{"compound": "monoclinic yttrium scandium nitride (YScN2)", "space_group": "C2/m", "method": "PBEsol", "lattice constant a [Å]": 10.94, "lattice constant b [Å]": 3.300, "lattice constant c [Å]": 5.731, "density [g/cm³]": 5.281, "mean distance to the nearest neighbour [Å]": 2.282, "β of the conventional cell [°]": 100.1}
{"compound": "ordered Zr0.5Ti0.5Se0.5S2.5", "system": "nanosheet", "method": "HSEsol", "remark": "doubtful", "electron affinity [eV]": 4.85}
{"compound": "tetragonal Co-Ag-Al compound CoAgAl2", "space_group": "P4/mmm", "system": "germanium-for-aluminum substitution, 12.5% Ge-doped, at a (001) biaxial strain of -2.4% (ordered structure's axes)", "method": "PBEsol", "lattice constant a [Å]": 2.786, "lattice constant c [Å]": 7.035, "mean distance from the doped site to its 4 nearest neighbours [Å]": 2.400, "change in volume per atom [%]": 1.172}
{"compound": "monoclinic ordered CdAs0.5P1.5", "space_group": "C2", "system": "neutral vacant cadmium site, 24 atoms per supercell", "method": "HSE06", "calculated widest gap near the Fermi level [eV]": 1.265, "calculated gap between filled and empty levels [eV]": 0.064}
{"compound": "monoclinic Bi2InSbTe6", "space_group": "Pm", "system": "nanosheet, number of layers: 2", "method": "HSE06", "remark": "doubtful", "ionization energy [eV]": 5.22}
{"compound": "Ti5Ge3", "space_group": "P63/mcm", "system": "neutral Ge vacancy, 32-atom cell", "method": "r2SCAN", "density of states within about 0.4 eV of the Fermi level [states/eV per atom]": 0.790}
{"compound": "InGaS2", "space_group": "P-6m2", "system": "neutral In-on-Ga antisite, 32-atom cell, from the pure elements", "method": "LDA", "remark": "doubtful: it includes the strain energy of another functional's geometry", "formation energy [eV]": 0.13}
{"compound": "(110) chalcopyrite copper indium diselenide surface", "system": "slab thickness = 8.2 Å", "measured": "CuInSe2 (I-42d): ionisation energy 5.65 eV (single crystal, (011) face, photoelectron spectroscopy)", "method": "PBE", "ionization energy [eV]": 4.99}
{"compound": "ZrMoTe4", "space_group": "P21/m", "system": "neutral Te vacancy (site 4 of 4), 24-atom cell", "method": "r2SCAN+rVV10", "density of states within about 0.4 eV of the Fermi level [states/eV per atom]": 0.407}
{"compound": "rhombohedral ordered AlP0.2As0.8", "space_group": "R3m", "method": "MACE-MPA-0 (machine-learned potential)", "shear modulus (Hill average) [GPa]": 36.65, "Young's modulus (Hill average) [GPa]": 96.42, "elastic constant C11 [GPa]": 144.4, "elastic constant C12 [GPa]": 62.77, "elastic constant C13 [GPa]": 53.74, "elastic constant C33 [GPa]": 153.8}
{"compound": "(10-10) trigonal Ir-Cu-Co-Al compound Ir3CuCo2Al6 surface", "space_group": "P-3m1", "system": "slab thickness = 7.3 Å", "method": "PBE", "mean distance to the nearest neighbour [Å]": 2.477, "distance between the film's outermost nuclei [Å]": 6.437, "shortest distance between two atoms [Å]": 2.395}
{"compound": "(10-10) C14 SrMg2 surface", "system": "slab thickness = 16.8 Å", "method": "PBE", "work function [eV]": 2.80}